Formula, Symmetry, System, Theory, Remark, Highest zone-center phonon frequency [cm⁻¹], experiment
rock-salt MgS, Fm-3m, "+2% biaxial strain in the (001) plane, other dimensions held", LDA, without LO-TO splitting, 259, unstrained MgS (Fm-3m): highest zone-centre phonon 240 cm⁻¹ (infrared spectroscopy)
Mg3SeTe2, P3m1, (0001)-plane biaxial strain: -1%, PBEsol, without LO-TO splitting, 306, -
AgPd3Sn, R3m, -, PBE, without LO-TO splitting, 193, -
Li2PbSn, P4/mmm, uniaxial [110] strain of -1.5%, vdW-DF-cx, without LO-TO splitting, 295, -